Simulation summary

compound & space group & system & functional & remark & result & measured \\
\hline
YbNi2As2 & P4/nmm, No. 129 & (101) surface, no spin & r2SCAN & - & work function 3.32 eV & - \\
BaScIr & P4/nmm & - & r2SCAN & - & energy of formation -0.61 eV per atom & - \\
Cs2PbZnO4 & Pc & - & r2SCAN & - & volume 20.5 Å³ per atom & - \\
NiCuSb2 & P-3m1, No. 164 & - & r2SCAN & - & energy of formation -0.13 eV per atom & - \\
Mg9Ga2O12 & C2/m & no spin & r2SCAN & - & volume 9.5 Å³ per atom & - \\
ThCr2Si2-type LaCo2P2 & I4/mmm, No. 139 & - & r2SCAN & - & bulk modulus 123 GPa & - \\
Mn2Ru3Sn & P-3m1, No. 164 & - & r2SCAN & - & bulk modulus 202 GPa & - \\
K3SnPo3 & P21/c, No. 14 & - & r2SCAN+rVV10 & - & shear modulus 8 GPa; Young's modulus 21 GPa & - \\
Zr36Au17C18S & P-6m2, No. 187 & - & r2SCAN & - & density 9.37 g/cm³; energy above competing phases 83 meV/atom; cohesive energy 6.39 eV/atom; states at Fermi level 0.70 per eV per atom & - \\
TaOI3 & C2/m & - & r2SCAN+rVV10 & - & energy of formation -1.26 eV per atom & - \\
BaAc7Sb5Te2Se & R3m, No. 160 & - & r2SCAN+rVV10 & - & volume 38.0 Å³ per atom & - \\
Yb5(PO4)3(OH) & P63, No. 173 & - & the free ion's multiplets & - & free f ion's effective moment at 300 K 0.00 μB & - \\
Mn2FeRh4Sb & I41/amd & - & r2SCAN & - & energy of formation -0.43 eV per atom & - \\
CuMg6Ni11O18 & P-1 & (010) surface & r2SCAN+U & may be polar & surface energy 1.57 J/m² & - \\
MgHg4S5 & I-4m2, No. 119 & - & r2SCAN+rVV10 & - & energy of formation -0.48 eV per atom & - \\
V4Mn5Co & P2/m, No. 10 & - & r2SCAN & - & shear modulus 94 GPa; Young's modulus 222 GPa & - \\
VFeBi & F-43m, No. 216 & (110) surface & r2SCAN & - & surface energy 1.01 J/m² & - \\
Bi2SeS2 & Pnma, No. 62 & - & r2SCAN+rVV10 & - & theoretical band gap 1.33 eV & - \\
LiGeSeS & P1, No. 1 & - & r2SCAN+D4 & - & shear modulus 12 GPa; Young's modulus 31 GPa & - \\
Ti2Fe2Os2AlSb & P-4m2, No. 115 & - & r2SCAN & - & volume 13.9 Å³ per atom & - \\
BaAu2O4 & I41/a, No. 88 & - & r2SCAN & - & energy of formation -1.21 eV per atom & - \\
RbGeBr3 & R3c, No. 161 & - & HSE06+D3 & - & volume 32.8 Å³ per atom & RbGeBr3 (Pna21): volume = 34.80 Å³/atom (diffraction) \\
BaNb2O6 & P4, No. 75 & - & r2SCAN & - & volume 14.1 Å³ per atom & BaNb2O6 (P21/c): volume = 13.86 Å³/atom (diffraction) \\
Dy2Ru2Sn & C2/c, No. 15 & (11-1) surface & r2SCAN & on (11−1), next to Dy and Ru & barrier to splitting adsorbed N2 in r2SCAN 1.08 eV; transition-state energy for splitting N2 in r2SCAN -0.71 eV; energy of N2's fragments side by side in r2SCAN -2.18 eV & - \\